Calculated properties

In experiments on FeBO3 (R-3c), the ordered moment is 4.7 μB (for Fe, at 77 K) and the saturation magnetisation is 0.0115 T (300 K, weak net magnetisation of antiferromagnet).
Q: What does PBE+U give for calcite-type FeBO3 (R-3c)?
A: The largest atomic magnetic moment is 3.96 μB, the net magnetization is 0.00 T and the lowest energy among non-FM spin configurations, referenced to FM is -138 meV per magnetic atom.

Task: estimate the PBEsol+DMFT at 1200 K, paramagnetic result for double perovskite La2NiRuO6 (double counting: following, kelvin: 1200).
Answer: PM-state E_gap (DMFT) 0.4 eV, maximum persistent local magnetic moment along one axis in the paramagnetic state (DMFT) 1.8 μB and largest unscreened (instantaneous) local moment along one axis within DMFT 2.05 μB

Task: estimate the PBE result for Gd3Ni2 (C2/m).
Answer: calculated VBM–CBM gap 0.0 eV

Q: What does r2SCAN give for tantalum oxytrifluoride (I-4)?
A: The volume per atom is 14 Å3/atom.

Q: What does HSE06 give for Cs2CaH2Cl2 (I4/mmm)?
A: The volume per atom is 29 Å3/atom.

Task: estimate the r2SCAN+U result for Cs2CaCeI6 (Fm-3m).
Answer: E_f -1.7 eV/atom

Task: estimate the r2SCAN result for Tl3AsTe3 (R3m).
Answer: magnetic moment 0.0 Bohr magnetons per atom

Q: What does r2SCAN give for Co2GaS3Cl (Cm)?
A: The volume per atom is 21 Å3/atom.

Q: What does PBE+U give for Y5Fe2O12 (C2/m)?
A: The volume per atom is 13 Å3/atom.

Task: estimate the r2SCAN+U result for AgCd2Ti2F14 (P21).
Answer: magnetic moment 0.0 Bohr magnetons per atom

Experimentally, Fe2(OH)3Cl (Pnma) has a volume of 11.50 Å³/atom (293 K, diffraction).
Task: estimate the r2SCAN result for β-ferrous hydroxychloride.
Answer: volume per atom 11 Å3/atom

Task: estimate the r2SCAN+rVV10 result for Rb3SbSe2F4 (C2).
Answer: formation energy ΔEcp relative to the most competing phases 44 meV/atom

Task: estimate the r2SCAN result for CaV2As2 (I4/mmm).
Answer: volume per atom 18 Å3/atom

Q: What does r2SCAN give for TiMoAs (P-62m)?
A: The crystal density is 7.82 g/cm^3, the formation energy ΔEcp relative to the most competing phases is 40 meV/atom, the E_coh per atom is 5.06 eV/atom and the electronic density of states at the Fermi level N(EF) is 0.35 per eV per atom.

Task: estimate the PBE result for Ca3In (Fm-3m).
Answer: crystal density 2.97 g/cm^3, formation energy ΔEcp relative to the most competing phases 88 meV/atom, E_coh per atom 2.24 eV/atom and electronic density of states at the Fermi level N(EF) 0.84 per eV per atom

Q: What does HSE06 give for K2NiF4-type dicalcium silicate (I4/mmm)?
A: The calculated VBM–CBM gap is 6.1 eV.

Experimentally, RuP4 (P-1) has a volume of 15.44 Å³/atom (diffraction).
Q: What does r2SCAN give for alpha-RuP4 (P21/c)?
A: The volume per atom is 16 Å3/atom.

Task: estimate the r2SCAN result for LaThPS3 (P21/m).
Answer: magnetic moment 0.0 Bohr magnetons per atom

Q: What does r2SCAN give for Fe4BP (Pmn21)?
A: The E_f is -0.2 eV/atom.

Q: What does r2SCAN+U give for CrPaF7 (Imma) (remark: the magnetic order is undecided)?
A: The magnetic moment is 0.0 Bohr magnetons per atom.

Task: estimate the HSE06 result for Pd3S4Br2 (C2/m).
Answer: calculated minimum vertical gap between the valence and conduction bands 1.59 eV

Q: What does r2SCAN give for RhAsTe (P213)?
A: The E_f is -0.6 eV/atom.

Task: estimate the rev-vdW-DF2 result for Tl3Hf2Br9 (P63/m) (remark: the crystal is unstable).
Answer: reaction energy for loss of bromine as a solid 1.68 eV per Br atom

Q: What does HSE06 with spin-orbit coupling give for TlSrBr3 (Pnma)?
A: The bandgap calculated using HSE06 with SOC is 4.30 eV, the valence-band-edge spin splitting calculated with HSE06 is 0.000 meV, the αR (VBM, HSE06) is 0.00 eV Å, the CBM spin splitting (HSE06) is 0.000 meV, the Rashba spin-orbit coupling parameter at the bottom of the conduction band in HSE06 is 0.00 eV Å and the HSE06 VBM valley splitting is 0.000 meV.